zinc-blende indium antimonide in F-43m
functional: PBE+D3(BJ)
atomic volume: 35.4 Å^3/atom
observed: volume = 33.98 Å³/atom (diffraction)

rutile tin dioxide in P42/mnm
functional: HSE06@PBE
theoretical Eg (direct): 2.726 eV
observed: band gap = 3.5 eV (rutile)

MgZnO2 in R-3m, under biaxial strain of +3% in the (0001) plane
functional: PET-MAD-S 1.6 (machine-learned potential)
atomic volume: 9.9 Å^3/atom

B2 WMo in Pm-3m
functional: PBE
DOS near EF (about ±0.2 eV): 0.514 states/eV per atom
average vF: 6.431 10⁵ m/s
directionally averaged bare plasma frequency: 7.597 eV
directionally averaged resistivity–mean free path product: 7.073 10⁻¹⁶ Ω m²

TiWCo6 in P-6m2
functional: PET-OMat-S (machine-learned potential)
C44: 99.20 GPa
Poisson's ratio (Voigt–Reuss–Hill average): 0.277
polycrystalline longitudinal sound velocity: 5.931 km/s
S-wave velocity of the polycrystalline material: 3.296 km/s
elastic-constant Debye temperature TD: 484.3 K

epsilon-TiH2 in I4/mmm, at 3 GPa
functional: PET-OMAD-S (machine-learned potential)
C44: 27.44 GPa
Poisson's ratio (Voigt–Reuss–Hill average): 0.435
polycrystalline longitudinal sound velocity: 6.824 km/s
S-wave velocity of the polycrystalline material: 2.315 km/s
elastic-constant Debye temperature TD: 413.4 K

211 MAX phase Nb2AlC, 4 GPa
functional: PBEsol
theoretical energy gap: 0.00 eV
observed: Nb2AlC (P63/mmc) at ambient pressure: band gap = 0 eV (a metal, no gap)

rutile germanium dioxide in P42/mnm
functional: PBE
remark: without LO-TO splitting
ω_max(Γ): 803 cm^-1
observed: highest zone-centre phonon = 870 cm⁻¹ (rutile, single crystal, B2g, Raman)